Formula; Space group; measured; Method; Mean atomic volume [Å³/atom]
K2TeI4; I4/mmm; -; TM; 42.2
TiPdAu; I4mm, #107; -; PBEsol; 15.6
tetragonal CaTiO3 perovskite; -; volume = 11.76 Å³/atom (298 K, diffraction); HSE06; 11.1
Co7IrGe8; R3, #146; -; SevenNet-0 (machine-learned potential); 12.9
V5Cu; Cmmm, #65; -; vdW-DF-cx; 12.9
IrAsTe; P213; -; PBEsol; 19.5
PdNiSb4; P2_1/c, #14; -; MACE-MPA-0 (machine-learned potential); 22.1
La3Y5O12; Pm, #6; -; MACE-MPA-0 (machine-learned potential); 14.3